crystal & symmetry & system & expt. & functional & remark & result \\
\hline
γ′-GaSe & - & -1.5% (0001) biaxial strain & unstrained GaSe (P63/mmc): volume 24.13 Å³/atom (diffraction) & PBEsol+D3 & - & volume 23 Å³/atom \\
orthorhombic PbSiO4 & No. 20 & - & - & LAK & doubtful: it relaxed to a cell whose proportions differ from the given one's by over 8% & formation energy -1.8 eV/atom \\